Calculated properties

Compound & Symmetry & System & Functional & Result & measured \\
\hline
B$_{3}$As$_{2}$Sb & #44 & +2.4% biaxial strain in the (010) plane, other dimensions held & HSE06 & computed lowest direct bandgap 2.043 eV & - \\
Mg$_{2}$SiGeBi$_{4}$ & #82 & on the lattice of Mg2SiGeSb4 & HSE06 & computed lowest direct bandgap 0.286 eV & - \\
ZnIn$_{3}$AsSe$_{4}$ & #1 & - & HISS & computed lowest direct bandgap 2.087 eV & - \\
orthorhombic ordered In$_{0.25}$Ga$_{0.25}$Al$_{0.5}$N & Amm2 & -1.5% biaxial strain in the (001) plane & r²SCANh & computed lowest direct bandgap 2.849 eV & - \\
In5Al3As8 & R3m & on the lattice of In5Al3P8 & HSE06 & computed lowest direct bandgap 1.528 eV & - \\
Ga$_{2}$Al$_{3}$As$_{5}$ & #160 & - & r²SCAN0 & computed lowest direct bandgap 2.884 eV & - \\
Li$_{2}$Ba$_{2}$ZrS$_{5}$ & #12 & - & GW (G0W0@r²SCAN) & computed lowest direct bandgap 2.676 eV & - \\
Rb$_{2}$AuI & #123 & on the lattice of Rb2AuBr & HSE06 & computed lowest direct bandgap 2.908 eV & - \\
Mg$_{5}$CdO$_{6}$ & #38 & on the lattice of Mg5ZnO6 & HSE06 & computed lowest direct bandgap 4.265 eV & - \\
cubic rubidium fluosilicate & - & - & v2-sregTM & computed lowest direct bandgap 7.182 eV & - \\
Al$_{4}$P$_{3}$Sb & #121 & - & LDA & computed lowest direct bandgap 1.135 eV & - \\
tin(II) sulfide & #156 & +0.75% biaxial strain in the (0001) plane & B3LYP & computed lowest direct bandgap 2.245 eV & unstrained SnS (orthorhombic, Pnma): smallest direct gap = 1.3 eV (bulk) \\
Zn2PCl2 & C2/m & - & HSE06 & computed lowest direct bandgap 3.609 eV & - \\
Ba2SnGeO6 & P21 & - & evGW0@PBEsol & computed lowest direct bandgap 5.036 eV & - \\
cubic perovskite CsHgF$_{3}$ & - & - & PBEsol+D3(BJ) & computed lowest direct bandgap 3.164 eV & - \\
KNa$_{2}$H$_{3}$ & #71 & - & RS-DDH+SOC & computed lowest direct bandgap 5.471 eV & - \\
Zn6S2Te3Se & Cm & - & BLYP & computed lowest direct bandgap 0.474 eV & - \\
bismuth niobate & #88 & - & HSE06 & computed lowest direct bandgap 4.357 eV & BiNbO4 (P-1): optical gap = 3.36 eV (at an unstated temperature, by diffuse reflectance, on a polycrystal) \\
Mg$_{3}$Zn$_{2}$Se$_{5}$ & #119 & +3% uniaxial strain along [110] & optB88-vdW & computed lowest direct bandgap 1.933 eV & - \\
Ga2AlAs3 & I-4m2 & on the lattice of Ga2AlP3 & HSE06 & computed lowest direct bandgap 2.178 eV & - \\
Rb$_{2}$PdSSe & #44 & - & TASK & computed lowest direct bandgap 1.876 eV & - \\
Al$_{3}$P$_{2}$As & #156 & +2.25% biaxial strain in the (0001) plane, other dimensions held & ωB97X & computed lowest direct bandgap 7.458 eV & - \\
ScNaSSe & R3m & on the lattice of ScAgSSe & DD-r²SCANH & computed lowest direct bandgap 3.714 eV & - \\
BaAsH & #11 & - & MGGAC & computed lowest direct bandgap 1.282 eV & - \\
pyrite FeS2 & Pa-3 & - & DSH & computed lowest direct bandgap 2.896 eV & - \\
Au$_{2}$SiS$_{3}$ & #36 & - & PBEsol+D3 & computed lowest direct bandgap 2.264 eV & - \\
Ag2RbPS4 & I-42m & - & HSE06 & computed lowest direct bandgap 2.923 eV; hole eff. mass (directional harmonic avg.) 0.593 mₑ & - \\
Ga4BP5 & I-4 & on the lattice of Ga4BAs5 & HSE06 & computed lowest direct bandgap 2.256 eV & - \\
ScIn$_{2}$AlN$_{4}$ & #166 & +3.6% biaxial strain in the (0001) plane & PBEsol & computed lowest direct bandgap 1.547 eV & - \\
AgBC4N4 & P-43m & +2.25% uniaxial strain along [111] & MVS & computed lowest direct bandgap 4.729 eV & - \\
orthorhombic barium disilicide & #62 & +0.8% biaxial strain in the (010) plane & evGW@r²SCAN & computed lowest direct bandgap 1.692 eV & BaSi2 (Pnma): smallest direct gap = 1.39 eV (film, 500 nm, 295 K, direct absorption edge from photocurrent spectrum) \\
scandium(III) selenide & #71 & - & HSE06 & computed lowest direct bandgap 2.187 eV & Sc2Se3 (Fddd): band gap = 2.13 eV \\